Crystal	Space group	Case	Functional	Remark	Result	measured
Zn2MnSrBaAs2O2	I4mm	-	BEEF-vdW	doubtful: it includes the strain energy of another functional's geometry	formation energy -1.4 eV per atom	-
SnInSb	I4mm	using the InSnBi cell parameters	DFT-HSE06	-	density of states within about 0.2 eV of the Fermi level 0.464 states/eV per atom	-
GaCsSe3	Cc	-	DFT-HSE06	doubtful: the k-points may have missed a band edge, or a crossing of bands	calculated band gap 2.8 eV	GaCsSe3 (monoclinic, one-dimensional chains with diselenide units, P21/c): band gap = 2.17 eV (powder, UV/vis diffuse reflectance)
BiInAu2	P4/mmm	-1.5% uniaxial deformation along [100]	DFT-r2SCAN	-	calculated band gap 0.0 eV	-
Ag3NiO6	Cmmm	-	DFT-r2SCAN	-	density of states within about 0.2 eV of the Fermi level 0.612 states/eV per atom	-
NiLaO6Br	P312	-	DFT-PBEsol	not the ground state	bulk modulus 137 GPa	-
Bi2PtNiO8	P2/m	-	DFT-r2SCAN	doubtful: the average over energy may be far from the value at the Fermi level itself, and can even change the other way	density of states within about 0.4 eV of the Fermi level 0.206 states/eV per atom	-
HfSn2F8	C2/m	-	GW (G₀W₀@HSE06)	-	calculated smallest direct gap 6.970 eV	-
MoCa2O4	I4/mmm	-	PET-MAD-S 1.6 (machine-learned potential)	-	volume 13 Å³ per atom	-
VTi2Si3	Amm2	(010) biaxial strain, ε = -0.5%	DFT (LDA)	-	volume 13 Å³ per atom	-
Ru4TiGe3	Pmmm	-	PBEsol+SOC	-	density of states within about 0.2 eV of the Fermi level 0.207 states/eV per atom	-
ScSiO	R-3m	-	GW (G₀W₀@r2SCAN)	-	calculated smallest direct gap 1.546 eV; median energy of the optical transitions 4.370 eV	-
C8H5ClN4	P-1	-	r2SCAN+D3(BJ)	-	lowest optical phonon at the zone centre (negative if imaginary) 32.85 cm⁻¹	-
Co2P2O7	P21/c	-	DFT-HSE06	-	largest spin moment on one atom 2.760 μB	-
Al4PtRu2	R-3m	-	DFT-PBEsol	-	lowest optical phonon at the zone centre (negative if imaginary) 115.8 cm⁻¹	-
WLaSr2O6	C2/m	(001) biaxial strain, ε = +1%	CHGNet 0.3.0 (machine-learned potential)	-	energy relative to the unstrained cell 0.893 meV/atom; mean in-plane stress, positive in tension 0.895 GPa	-
ZnNaF3	R3c	-	PET-MAD-S 1.6 (machine-learned potential)	-	lowest optical phonon at the zone centre (negative if imaginary) 123.6 cm⁻¹	-
B2 AgSc	Pm-3m	-	DFT-r2SCAN	without LO-TO splitting	highest zone-center phonon frequency 166 cm⁻¹	-
NiF2	Pa-3	using the PdF2 cell parameters	DFT-r2SCAN	-	mean distance to the nearest neighbour 2.160 Å; mean distance from the Ni site to its 6 nearest neighbours 2.160 Å	-
C17H15NO4	P1	-	rVV10	-	calculated band gap 2.2 eV	-
InAu4Mn3	I4/mmm	-	mBEEF	not the ground state; doubtful: it includes the strain energy of another functional's geometry	formation energy -0.3 eV per atom	-
Mg3Cd2HgTe6	Cm	+3% uniaxial strain along [100]	DFT-HSE06	-	longest distance from Te to its first shell of neighbours 2.865 Å; mean transverse strain -0.999 %	-
orthorhombic TaLaO4	-	+1.5% shear, axes [001] and [100]	DFT-r2SCAN	-	energy relative to the unstrained cell 1.009 meV/atom; shear stress 1.562 GPa	-
Nb6GaSn	Pm-3	-	DFT-r2SCAN	-	density 8.642 g/cm³; mean distance to the nearest neighbour 2.637 Å; lattice constant a 5.233 Å; mean distance from the Sn site to its 12 nearest neighbours 2.943 Å	-
SnMnNa2Se4	I-4	-	vdW-DF-cx	doubtful: it includes the strain energy of another functional's geometry	formation energy -0.7 eV per atom	-
ordered Cu2Al0.5In0.5S3	Cm	uniaxial ε_[001] = +2%, ε⊥ = 0	r2SCAN+SOC	-	density of states within about 0.4 eV of the Fermi level 0.542 states/eV per atom	-
CO2	Pnma	P = 4 GPa	r2SCAN+D3(BJ)	without LO-TO splitting	highest zone-center phonon frequency 2437 cm⁻¹	CO2 (alpha-CO2 (cubic), Pa-3): highest zone-centre phonon = 2344 cm⁻¹ (film, 65 K, infrared transmission spectroscopy)
K2TeBrCl5	I4mm	-2.4% uniaxial deformation along [100]	DFT-HSE06	-	volume 31 Å³ per atom	-
C16H11BrO	P21/c	P = 3 GPa	rVV10	doubtful: the cell isn't fully relaxed	hole mass (harmonic mean over directions) 2.872 m_e	-
Al2Mn3PdZr2	P3m1	ferromagnetic	MS0	-	net magnetic moment 1.3 μB per atom	-
OsNa2Cl6	R-3	(0001) biaxial strain, ε = -1.5%	optPBE-vdW	doubtful	calculated band gap 0.0 eV	-
ordered Mg0.25Cd0.75S0.5Se0.5	R3m	(0001) biaxial strain, ε = +3%	DFT-HSE06	-	lattice constant a 4.016 Å; lattice constant c 37.35 Å; density 5.574 g/cm³; mean distance to the nearest neighbour 2.769 Å; shortest distance from Mg to its first shell of neighbours 2.696 Å; longest distance from Mg to its first shell of neighbours 2.784 Å	-